AlB3N4 [Pm], -1.5% uniaxial strain along [001]
functional: GFN1-xTB (tight binding)
E(ε) − E(0): 1.082 meV atom⁻¹
uniaxial tensile stress (negative in compression): -2.901 GPa

cubic BAs [F-43m]
functional: GGA-PBEsol
mean κ$_{lat}$ (T = 300 K): 1225 W/m-K
lattice thermal conductivity (κ$_{xx}$ + κ$_{yy}$ + κ$_{zz}$)/3 at 300 K with one isotope per element: 1412 W/m-K
measured: thermal conductivity = 1300 W/(m K) (cubic)

wurtzite mercuric sulfide
functional: r2SCAN+D3(BJ)
min. optical phonon freq. at Γ (imag. as negative): 19.98 1/cm

BiSbSeTe$_2$ [P2/m]
functional: LDA (VWN)
remark: doubtful: it includes the strain energy of another functional's geometry
excess enthalpy over a mechanical mixture of R$\bar{3}$m Sb$_2$SeTe$_2$ and R$\bar{3}$m Bi$_2$SeTe$_2$: 2.286 meV atom⁻¹

HfAg [P2$_1$/m], constrained to the HfPd lattice
functional: LDA (VWN)
DOS near E$_F$ (about ±0.2 eV): 0.997 states/eV per atom
mean Fermi speed: 2.645 10⁵ m/s

KAs$_3$ [I4/mcm]
functional: r²SCAN
remark: doubtful: it relaxed to a cell whose proportions differ from the given one's by over 8%; without LO-TO splitting
highest optical phonon frequency at Γ: 426 1/cm

GaTlF6 [R-3]
functional: r²SCAN
min. optical phonon freq. at Γ (imag. as negative): 120.8 1/cm
relative permittivity ε$_r$ (electronic contribution, averaged over directions): 2.554
orientationally averaged refractive index in the long-wavelength limit: 1.598

Co$_3$Sn$_2$Ge$_2$ [Immm]
functional: r2SCAN+rVV10
DOS near E$_F$ (about ±0.2 eV): 0.364 states/eV per atom
DOS spin polarization near E$_F$: 16.76 %
largest atomic spin magnetic moment: 1.033 Bohr magnetons

MgGa$_2$GeO$_6$ [R3]
functional: r²SCAN
min. optical phonon freq. at Γ (imag. as negative): 173.5 1/cm
relative permittivity ε$_r$ (electronic contribution, averaged over directions): 3.731
orientationally averaged refractive index in the long-wavelength limit: 1.931
n$_e$ − n$_o$: -0.026

NbTiB$_4$ [P6/mmm]
functional: r2SCAN+rVV10
DOS near E$_F$ (about ±0.2 eV): 0.234 states/eV per atom
direction-averaged ω$_p$: 6.852 eV
ħω_p,ab: 6.871 eV
intraband plasma energy for polarisation parallel to the c axis: 6.815 eV
(ρλ)_avg over directions: 8.788 10⁻¹⁶ Ω m²
bulk resistivity × MFP, basal plane: 8.749 10⁻¹⁶ Ω m²

Mo2N [P-31m]
functional: r²SCAN
average volume per atom: 12.2 Å³ per atom
measured: Mo2N (I41/amd): volume = 11.76 Å³/atom (diffraction)

MgSnS$_2$ [P6$_3$mc]
functional: rVV10
calculated lowest direct band-gap energy E$_{dir}$: 1.753 eV

MgSc2SeSTe2 [#1]
functional: GGA-PBEsol
low-frequency dielectric constant: 9.5

NiSn$_4$ [Fmmm]
functional: PBEsol+DMFT
largest paramagnetic-state d-shell local moment at long times: 0.040 Bohr magnetons
largest instantaneous d-shell moment m$_{inst}$: 0.945 Bohr magnetons
quasiparticle mass enhancement factor m*/m$_b$: 1.077

Sc3HfCu2 [P4/mmm]
functional: PBEsol+SOC
DOS near E$_F$ (about ±0.2 eV): 0.950 states/eV per atom

ScTiMn$_4$ [F$\bar{4}$3m]
functional: GGA-PBEsol
bulk modulus K: 204 GPa